DFT results

ordered TlCl₀.₅I₀.₅ (#38), isolated sheet, 1 ML / rev-vdW-DF2 / formation enthalpy -0.85 eV per atom
ordered Ta₀.₆Nb₀.₄C (#71) / DFT-PBEsol / formation enthalpy -0.66 eV per atom
Ga₃AsSb₂ (#156), Te replacing Sb (site 1 of 2), substituted fraction x = 1/8 / DFT-PBE / cell length a 4.320 Å / unit-cell parameter c 10.53 Å / average distance from the dopant site to its 4 nearest neighbors 2.778 Å / lattice volume change on a per-atom basis 1.591 %
ordered W₀.₅Mo₀.₅STe (#6) / rVV10 (remark: doubtful: it includes the strain energy of another functional's geometry) / formation enthalpy -0.38 eV per atom
GaCuCoAs (#31), (010) face, thickness t = 11.5 Å / RPBE / work function Φ 4.33 eV
PtPdSe2S2 (P21/c), (010) surface, 5.6 Å film / HSE06@PBE / ionization potential 5.61 eV
η-Sn₄Au (#68) / DFT (LDA) / V/N 24.3 Å^3/atom [experiment: Sn4Au (Aea2): volume 24.84 Å³/atom (diffraction)]
Lu2TaNbO8 (P2), neutral Lu vacancy (site 2 of 2), 24-atom cell / DFT-PBEsol (remark: doubtful: the moment doesn't fit the electron count, so bands are partly filled on this k-mesh) / M_tot per cell 1.437 μB / largest local magnetic moment (spin contribution) 0.214 μB